First-principles data

At the PBEsol level, NiCu2Ti [F-43m] (on the lattice of AgCu2Ti) shows a magnetic moment per atom of 0.0 Bohr magnetons per atom. At the r²SCAN level, SnHgS2 [P4/mmm] shows a DOS within ~0.2 eV of E$_F$ of 0.215 states/eV per atom. According to PW91, wüstite (iron(II) oxide) (+1% biaxial strain in (001), no Poisson relaxation) has a magnetic moment per atom of 2.0 Bohr magnetons per atom. At the PBEsol level, cadmium germanium phosphide (CdGeP$_2$) [#160] (P = 12 GPa) shows a length of lattice vector a of 3.807 Å, a c-axis lattice parameter of 19.02 Å, a D$_{calc}$ of 5.154 g/cm^3, an average nearest-neighbor distance of 2.277 Å and a P-site bond distance averaged over the first neighbor shell of 2.340 Å. In the lab, CdGeP2 (chalcopyrite, I-42d) at ambient pressure shows a density of 4.48 g/cm³. At the PET-OMat-S (machine-learned potential) level, GaN [P-6m2] shows an E − E$_{WZ}$ of 905.7 meV atom⁻¹. At the PBEsol level, InScSi$_2$O$_7$ [#5] shows a cell volume per atom of 12 A^3/atom. At the AM05 level, TaWC$_2$ [#25] (remark: doubtful: it includes the strain energy of another functional's geometry) shows a heat of formation of -0.2 eV atom⁻¹. According to WC, a sheet of CaH$_4$ZnO$_4$ (biaxial in-plane strain ε = +1%) has a calculated energy gap of 3.0 eV. According to PBEsol, RbBr [P63/mmc] has a cell volume per atom of 50 A^3/atom. When RbBr (Fm-3m) is measured, the volume is 40.65 Å³/atom (diffraction). According to PET-OMat-S (machine-learned potential), PdRuSi [#38] has a heat of formation of -0.4 eV atom⁻¹. At the r²SCAN level, vacancy-ordered double perovskite cesium hexachlorotungstate(IV) shows a DOS within ~0.2 eV of E$_F$ of 1.405 states/eV per atom. According to PBE, LaSnPd$_2$ [#123] has a D$_{calc}$ of 8.938 g/cm^3, an average nearest-neighbor distance of 3.055 Å, a length of lattice vector a of 4.852 Å, a c-axis lattice parameter of 3.713 Å and an average Pd-site bond length (12 nearest neighbors) of 3.180 Å.